Simulation summary

Crystal & Symmetry & System & Method & Result & observed \\
\hline
TaSiC2 & P3m1 & - & GGA-PBEsol & resistivity times mean free path, ρλ (mean over directions) 13.37 10⁻¹⁶ Ω m²; resistivity times mean free path, ρλ (in the basal plane) 14.48 10⁻¹⁶ Ω m²; resistivity times mean free path, ρλ (along c) 11.60 10⁻¹⁶ Ω m²; Poisson's ratio (Hill average) 0.291; longitudinal speed of sound in a polycrystal 6.566 km/s; transverse speed of sound in a polycrystal 3.564 km/s & - \\
ordered Zr0.5Hf0.5NbN2 & P-6m2 & - & GGA-PBEsol & resistivity at 300 K 26 μΩ cm & - \\
ZrW2 & Fd-3m & -1% biaxial strain in the (110) plane & EAM (force field) & volume 18 Å³ per atom & unstrained ZrW2 (Fd-3m): volume 18.40 Å³/atom (diffraction) \\
C15 YPt2 & - & - & r²SCAN & density of states within about 0.2 eV of the Fermi level 0.502 states/eV per atom; Drude plasma energy (mean over directions) 3.717 eV; resistivity times mean free path, ρλ (mean over directions) 17.94 10⁻¹⁶ Ω m² & - \\